First-principles data

Crystal & Symmetry & Case & Functional & Remark & Result & experiment \\
\hline
VNb3C2N2 & #156 & - & PBEsol & - & formation energy from the elements -0.75 eV/atom & - \\
hcp Ti & - & - & LDA & - & cell volume per atom 16.1 Å3/atom & volume 17.64 Å³/atom (diffraction) \\
Ca2NbO4 & #139 & - & BEEF-vdW & - & density of states N(E) averaged over approximately EF ± 0.2 eV 0.427 states/eV per atom & - \\
Zr5RuFe4 & #123 & at the lattice parameters of Ti5RuFe4 & PBEsol & - & ⟨dNN⟩ 2.541 Å; Zr-site bond distance averaged over the first neighbor shell 2.646 Å & - \\
Na2YLaO4 & #10 & - & OFR2 & - & electron effective mass m* 0.51 m_e & - \\
HfZr2C2 & #71 & - & GAM & - & formation energy from the elements -0.25 eV/atom & - \\
Fe2Pt7 & #162 & - & BEEF-vdW & - & magnetic moment 0.96 μ_B/atom & - \\
BaSr2Ti3O9 & P-3m1 & +2.4% uniaxial strain along [11-20], other dimensions held & PBEsol & - & strain energy per atom 6.643 meV atom⁻¹; σ (uniaxial, tension positive) 7.585 GPa & - \\
MnRhCoGe & F-43m & -1% uniaxial strain along [111] & v2-sregTM & - & density of states N(E) averaged over approximately EF ± 0.2 eV 0.254 states/eV per atom; ⟨vF⟩ 6.412 10⁵ m/s; spin polarisation of the electronic states near the Fermi level 95.52 %; maximum local spin moment 3.346 μB & - \\
C7H9NO2Se & #1 & uniaxial [001] strain of +2.4% & HSE06+D3 & - & longest N–neighbour distance in the first coordination sphere 1.025 Å; average strain perpendicular to the loading direction -0.536 % & - \\
Sr3WO6 & #12 & under biaxial strain of +2% in the (010) plane & HSE06+BSE & - & Eb (lowest direct exciton) 1.165 eV; lowest bright exciton energy 3.966 eV; real part of the complex refractive index at 589 nm with excitonic effects 2.141 & - \\
Co2AgCu & R-3m & spins up-up-down-down & MS-B86bl & - & theoretical bandgap energy 0.00 eV & - \\
Ag2CdGeTe4 & #121 & uniaxial [100] strain of -4.5% & PET-OMAD-S (machine-learned potential) & - & cell volume per atom 31.1 Å3/atom & - \\
Sr3TiGeO7 & I4mm & on the lattice of Sr3TiSnO7 & PBEsol & doubtful & directionally averaged hole effective mass (harmonic mean) 1.570 m_e & - \\
VW3S4Te4 & P3m1 & - & PBEsol+DMFT & - & largest persistent d-electron local moment in the paramagnet 0.873 μB; maximum instantaneous local moment of a d shell 2.108 μB; m*/m_band 1.502 & - \\
BiSeBr & #156 & - & HSEsol & - & theoretical direct gap Eg,dir 1.809 eV; median energy of optical excitations 4.429 eV & BiSeBr (Pnma): smallest direct gap 1.54 eV (film, room-temperature photoluminescence peak) \\
baddeleyite-type TiO2 & P21/c & +3% uniaxial strain along [010] & LDA & - & theoretical bandgap energy 2.15 eV & unstrained TiO2 (anatase, I41/amd): band gap 3.2 eV (bulk) \\
CuInSn & #99 & under 4 GPa pressure & r2SCAN & - & cell volume per atom 19.7 Å3/atom & - \\
MnCoO4 & #4 & - & rVV10 & doubtful & magnetic moment 0.33 μ_B/atom & - \\
Ni8Al2P & #71 & +2.4% uniaxial deformation along [100], cell otherwise fixed & r2SCAN & - & ⟨dNN⟩ 2.304 Å; shortest P nearest-neighbour distance 2.126 Å; longest P–neighbour distance in the first coordination sphere 2.409 Å & - \\
BaZnPb2 & #139 & +1.5% uniaxial deformation along [110], cell otherwise fixed & SOGGA11 & - & density of states N(E) averaged over approximately EF ± 0.2 eV 0.497 states/eV per atom; strain energy per atom 0.237 meV atom⁻¹; σ (uniaxial, tension positive) 0.714 GPa & - \\
Mg3Pt4Al & I4/mmm & - & HSE06 & - & density of states N(E) averaged over approximately EF ± 0.2 eV 0.182 states/eV per atom & - \\
RbCl2 & I4/mmm & -1.5% biaxial strain in the (110) plane & HSE06 & - & cell volume per atom 37.6 Å3/atom & - \\
NbS2 & - & ultrathin sheet, +2% in-plane uniaxial strain perpendicular to the shortest lattice vector & MS2 & - & electron work function 5.42 eV & - \\
Nb2C & #164 & under biaxial strain of +0.75% in the (10-10) plane & PBEsol & - & cell volume per atom 13.9 Å3/atom & - \\
Co3BSn & #221 & +2.25% shear, axes [001] and [110] & MACE-MPA-0 (machine-learned potential) & - & strain energy per atom 1.099 meV atom⁻¹; shear stress 1.348 GPa & - \\
alpha-NiMoO4 & C2/m & +1.6% biaxial strain in the (100) plane & SevenNet-l3i5 (machine-learned potential) & - & strain energy per atom 3.194 meV atom⁻¹; mean in-plane stress (negative in compression) 2.489 GPa & - \\
Ba3CoC4 & C2/m & - & LDA & - & formation energy from the elements 0.01 eV/atom & - \\
Ag3CuF8 & R-3m & - & PET-MAD-S 1.6 (machine-learned potential) & - & modulus of rigidity (Hill average) 29.60 GPa; isotropic Young's modulus in the Voigt–Reuss–Hill (VRH) scheme 80.74 GPa; elastic stiffness constant C11 126.4 GPa; elastic stiffness constant C12 78.59 GPa; elastic stiffness constant C13 70.71 GPa; elastic stiffness constant C33 215.8 GPa & - \\
In3GaAs3P & #123 & under biaxial strain of -1.2% in the (001) plane & SCAN & - & density of states N(E) averaged over approximately EF ± 0.2 eV 0.507 states/eV per atom & - \\
Mg4S2SeTe & #156 & - & LDA & - & formation energy from the elements -1.25 eV/atom & - \\
MgCdRh8Zn4Sn2 & #139 & - & HSE06 & - & formation energy from the elements -0.65 eV/atom & - \\